First-principles data

| compound | space group | case | measured | functional | calculated electronic band gap [eV] |
|---|---|---|---|---|---|
| Cr3WSb8 | P422, #89 | (110) plane strained biaxially by -3.6% | - | HSE | 0.00 |
| MgZn3SeS2Te | Amm2 | - | - | HSE | 2.09 |
| La3FeSb | P4mm | - | - | HISS | 0.00 |
| ordered Ge0.2Si0.8C | P3m1, #156 | lattice fixed to that of SnSi4C5 | - | GGA-PBEsol | 1.43 |
| ordered Sn0.75Ge0.25O2 | P-4m2, #115 | (110) plane strained biaxially by +2%, remaining dimensions unchanged | - | DD-PBE0 | 3.19 |
| zinc hexafluorotitanate (ZnTiF6) | R-3, #148 | - | - | HSE | 6.54 |
| BaMgS2O8 | R-3, #148 | (10-10) plane strained biaxially by +2.4%, remaining dimensions unchanged | - | HSE12 | 8.40 |
| Ta | Im-3m | +4.5% shear strain between [110] and [001] | unstrained Ta (Im-3m): band gap = 0 eV (a metal, no gap) | HSE | 0.00 |
| cristobalite-type boron arsenate | - | (110) plane strained biaxially by +2.4% | - | GW (G0W0@r²SCAN) | 7.93 |
| Hf2Nb2CN3 | Pmmm, #47 | lattice fixed to that of Hf2Zr2CN3 | - | GGA-PBEsol | 0.00 |
| Ti4AgInN2 | P-6m2, #187 | - | - | r²SCAN+SOC | 0.00 |
| ZrTeH2 | R-3m, #166 | - | - | HSE | 0.42 |